Simulation summary

A free-standing 2D crystal of ordered CdI₁.₅Cl₀.₅ was studied in PBE0@PBE, where its IP equals 7.37 eV.

Within LDA, a sheet of CdSn3O4 (space group Amm2) (1 layer) (remark: doubtful) is found to have an IP of 5.47 eV.

Within AM05, a neutral Cu-on-Sn antisite in kesterite Cu2ZnSnSe4 (space group I-4) (32-atom cell, from the pure elements) (remark: doubtful: it includes the strain energy of another functional's geometry) is found to have a ΔEf of 1.50 eV.

Experimentally, bulk ZnPS3 (C2/m) has a band gap of 3.5 eV. Within rev-vdW-DF2, a free-standing 2D crystal of ZnPS₃ (space group C2/m) (2-layer) is found to have a computed energy gap of 2.03 eV.